{"formula": "cubic LaCoO3", "sg": "Pm-3m", "xc": "DFT (r2SCAN)", "bulk modulus [GPa]": 218, "experiment": "LaCoO3 (R-3c): bulk modulus = 122 GPa (295 K, lattice parameters under high pressure)"}
{"formula": "Be₂SiO₄", "sg": "Pc", "xc": "DFT (r2SCAN)", "bulk modulus [GPa]": 144, "experiment": "Be2SiO4 (phenakite, R-3): bulk modulus = 201 GPa (single crystal, isothermal, single-crystal XRD compression)"}
{"formula": "AcCrGe3", "sg": "P63/mmc", "xc": "DFT (r2SCAN)", "bulk modulus [GPa]": 68}
{"formula": "GaMn₄V₃", "sg": "R3̄m", "xc": "DFT (r2SCAN)", "bulk modulus [GPa]": 86}
{"formula": "MoZnO₃", "sg": "C2/c", "xc": "r2SCAN+U", "bulk modulus [GPa]": 208}
{"formula": "Fe3CoCuAl5", "sg": "Pm", "xc": "DFT (r2SCAN)", "bulk modulus [GPa]": 129}
{"formula": "RuTa", "sg": "P2/m", "xc": "DFT (r2SCAN)", "bulk modulus [GPa]": 266}
{"formula": "Ti3P-type Nb₃Si", "xc": "DFT (r2SCAN)", "bulk modulus [GPa]": 190}